At the OFR2 level, Au1 Mn2 Ni2 (space group P4/mbm) shows a magnetic moment per atom of 1.58 μ_B/atom.
Measurements on Co2FeSi (Fm-3m) find a saturation moment per atom of 1.492 μB (L2_1 Heusler, 5 K, SQUID magnetometry). According to DFT-LDA, L21 Co2FeSi has a magnetic moment per atom of 1.19 μ_B/atom.
According to HISS, Al1 Ga1 Np1 (space group P3m1) has a magnetic moment per atom of 1.40 μ_B/atom.
According to N12, FePt2Ag (space group P4/mmm) has a magnetic moment per atom of 0.85 μ_B/atom.
At the DFT (PBEsol) level, Dy1 Pb1 Pd2 (space group Fm-3m) shows a magnetic moment per atom of 1.19 μ_B/atom.
At the DFT-LDA level, Fe2 Mn1 (space group P-3m1) shows a magnetic moment per atom of 1.40 μ_B/atom.
In experiments on Ga1 Mn2 Ru1 (C1b, F-43m), the saturation moment per atom is 0.1 μB (cubic film). At the DFT (PBEsol) level, Ga1 Mn2 Ru1 (space group P4/mmm) (remark: not the ground state) shows a magnetic moment per atom of 1.17 μ_B/atom.
At the r2SCAN meta-GGA level, Mn6NiBi2 (space group P-62m) (-3% biaxial strain in the (10-10) plane) shows a magnetic moment per atom of 0.05 μ_B/atom.
According to DFT (PBEsol), V4Co4Zn3Cu (space group I4mm) (on the lattice of V4Ru4Zn3Cu) has a magnetic moment per atom of 0.07 μ_B/atom.
At the DFT (PBEsol) level, Mg1 O6 V2 Zr1 (space group R3) (spins ferromagnetic) shows a magnetic moment per atom of 0.40 μ_B/atom.
According to DFT (PBEsol), Mn3Sn2 (space group Pnma) (-2.25% biaxial strain in the (001) plane) has a magnetic moment per atom of 1.25 μ_B/atom.
At the DFT (PBEsol) level, Li7Mn5O12 (space group P2/m) (-3% biaxial strain in the (100) plane) shows a magnetic moment per atom of 0.50 μ_B/atom.
At the HSE06 hybrid DFT level, Na2ScTiSe4 (space group P2/m) shows a magnetic moment per atom of 0.12 μ_B/atom.
According to HSE12s, Na2ScCrO4 (space group P2/m) has a magnetic moment per atom of 0.38 μ_B/atom.
At the HSE06 hybrid DFT level, ZrCrNi4Te6 (space group Pm) (on the lattice of ZrTiNi4Te6) (remark: doubtful) shows a magnetic moment per atom of 0.04 μ_B/atom.
At the DFT (PBEsol) level, Zr2CoAs2 (space group P63/mmc) shows a magnetic moment per atom of 0.11 μ_B/atom.